First-principles data

MoWAl6 [C2/m] by MACE-MPA-0 (machine-learned potential) (remark: doubtful: it relaxed to a cell whose proportions differ from the given one's by over 8%) → bulk modulus 151 GPa
tetragonal CaTaNbCo3 [I4/mmm, tetragonal] by DFT-PBEsol (remark: without LO-TO splitting) → top optical phonon 244 cm⁻¹
cubic Mg6SnO8 [Fm-3m, cubic], biaxially strained by -0.75% in the (001) plane by DFT-r2SCAN (remark: doubtful) → hole mass (harmonic mean over directions) 1.540 m_e
tetragonal Ti2Fe [I4/mmm, tetragonal], biaxially strained by +1.5% in the (110) plane by optB88-vdW → density of states within about 0.2 eV of the Fermi level 1.196 states/eV per atom, mean Fermi velocity 2.420 10⁵ m/s
Cs3TaSe4 [I-42m] by MS-PBEl → volume 53.9 Å³ per atom
monoclinic GaAlBAs3 [Cm, monoclinic] by r²SCAN+D3(BJ) → calculated smallest direct gap 1.315 eV
orthorhombic La2NiSb [Pnma, orthorhombic], uniaxial [001] strain of +1% by DFT-PBEsol → density of states within about 0.4 eV of the Fermi level 0.838 states/eV per atom, energy relative to the unstrained cell 0.385 meV/atom, uniaxial stress, positive in tension 0.477 GPa
orthorhombic NiPtSi2 [Pmc2_1, orthorhombic] by TM → density of states within about 0.2 eV of the Fermi level 0.229 states/eV per atom
tetragonal SrCu2GeS4 [I-42m, tetragonal] by DFT-HSE06 → calculated smallest direct gap 2.114 eV, median energy of the optical transitions 6.990 eV
monoclinic Ba2In2O5 [C2/m, monoclinic] by vdW-DF2 → calculated smallest direct gap 1.778 eV [observed: Ba2In2O5 (Ima2): optical gap = 2.94 eV (at an unstated temperature, by diffuse reflectance spectroscopy, on a polycrystal)]
beta-O [R-3m], -2% biaxial strain in the (0001) plane by r²SCAN+D3(BJ)+SOC → largest spin moment on one atom 0.831 μB, largest orbital moment on one atom, in size 0.000 μB
monoclinic K2CO3 [P2_1/m, monoclinic], using the Ag2CO3 cell parameters by TASK → mean electron mass 2.11 electron masses
orthorhombic MgCrO3 [Cmcm, orthorhombic] by DFT-r2SCAN → energy of formation -2.34 eV per atom
Ti3MoAl2 [P4/mmm] by PET-OMat-S (machine-learned potential) → shear modulus (Hill average) 53.28 GPa, Young's modulus (Hill average) 139.6 GPa, elastic constant C11 175.1 GPa, elastic constant C12 114.4 GPa, elastic constant C13 95.44 GPa, elastic constant C33 149.3 GPa
trigonal CsGeO6Br [P312, trigonal], using the CsGeO6I cell parameters by DFT-r2SCAN → elastic constant C44 14.54 GPa, Poisson's ratio (Hill average) 0.250, longitudinal speed of sound in a polycrystal 4.600 km/s, transverse speed of sound in a polycrystal 2.655 km/s, elastic Debye temperature 342.5 K
rhombohedral HgWF6 [R-3, rhombohedral] by DFT-HSE06 → onset of strong absorption (10 per μm) 1.945 eV, reflectance at 589 nm 18.26 %, refractive index at 589 nm 1.591, extinction coefficient at 589 nm 1.036, refractive index at 193 nm 2.914, extinction coefficient at 193 nm 1.710
orthorhombic MgIn2Te4 [Ama2, orthorhombic] by DFT-HSE06 → calculated band gap 1.29 eV
KAlS2 [C2] by DFT-HSE06 → volume 30.9 Å³ per atom
rhombohedral Ta7Co6 [R-3m, rhombohedral] by DFT-r2SCAN → volume 14.1 Å³ per atom
monoclinic Ni2Se3 [P2_1/m, monoclinic] by DFT-r2SCAN → mean distance from the Ni site to its 6 nearest neighbours 2.431 Å
D03 Fe3Si, uniaxial [111] strain of -1.5% by DFT-r2SCAN (remark: doubtful) → energy relative to the unstrained cell 2.298 meV/atom, uniaxial stress, positive in tension -4.772 GPa
tetragonal Mn4FePtPd4 [P4mm, tetragonal] by DFT-r2SCAN (remark: not the ground state) → volume 14.8 Å³ per atom
Ir3Ni [R-3m] by DFT (LDA) → net moment 0.00 μB per atom
CaTiPb2O6 [P4mm] by GW (G₀W₀@PBE) → calculated band gap 1.41 eV
monoclinic Ag4Fe2Sn2Se7S [Pm, monoclinic], pressure: 4 GPa by r²SCAN+rVV10 → net moment 0.00 μB per atom
cubic RhAl [P2_13, cubic] by DFT-r2SCAN → density 7.854 g/cm³, mean distance to the nearest neighbour 2.503 Å, lattice constant a 4.789 Å, mean distance from the Rh site to its 13 nearest neighbours 2.741 Å [observed: RhAl (Pm-3m): density = 8.1 g/cm³ (X-ray)]
Sc2GeTe4 [C2/m] by DFT-r2SCAN → energy of formation -1.01 eV per atom
orthorhombic SrRh2SiGe [Fmm2, orthorhombic], Fmm2 atomic arrangement by MACE-MPA-0 (machine-learned potential) → transverse speed of sound in a polycrystal 2.618 km/s, elastic Debye temperature 323.7 K
C8H12P4 [P-1] by SCAN+rVV10 → calculated band gap 2.48 eV
trigonal Na2LiFeH6 [P-3m1, trigonal], all spins aligned parallel by DFT-HSE06 → net moment 0.10 μB per atom
tetragonal LaPt2GeSb [P4/nmm, tetragonal] by DFT-r2SCAN → volume 21.1 Å³ per atom
monoclinic In5GaSe6 [Cm, monoclinic] by rev-vdW-DF2 → calculated band gap 0.17 eV